First-principles data

Task: estimate the r2SCAN meta-GGA result for Ni$_{4}$Si$_{3}$ (I4/mmm).
Answer: computed bandgap 0.0 eV

Task: estimate the HSE06 hybrid DFT result for BiLi$_{2}$Mg$_{4}$SbTe$_{2}$ (Cm).
Answer: computed bandgap 1.9 eV

Q: What does r2SCAN+rVV10 give for F$_{2}$Rb$_{6}$S$_{5}$ (P1)?
A: The computed bandgap is 2.2 eV.

Q: What does r2SCAN+rVV10 give for GeSe4 (P-4)?
A: The computed bandgap is 0.5 eV.
Experimentally, GeSe4 (amorphous) has an optical gap of 2.08 eV (bulk glass).

Task: estimate the HSE06 hybrid DFT result for La2MgSiO6 (R-3).
Answer: computed bandgap 5.4 eV

Task: estimate the G0W0 with spin-orbit coupling result for S$_{3}$SnTl$_{2}$ (Pnma).
Answer: computed bandgap 1.8 eV
Experiment gives S3SnTl2 (C2/m) a band gap of 1.44 eV (indirect).

Q: What does HSE06 hybrid DFT give for post-perovskite magnesium metagermanate (Cmcm)?
A: The computed bandgap is 4.7 eV.
As measured, MgGeO3 (Pbca) has an optical gap of 5.68 eV (polycrystal, 295 K, diffuse reflectance).

Task: estimate the HSE06 hybrid DFT result for Bi$_{2}$Cs$_{2}$InNa (Ibam).
Answer: computed bandgap 0.7 eV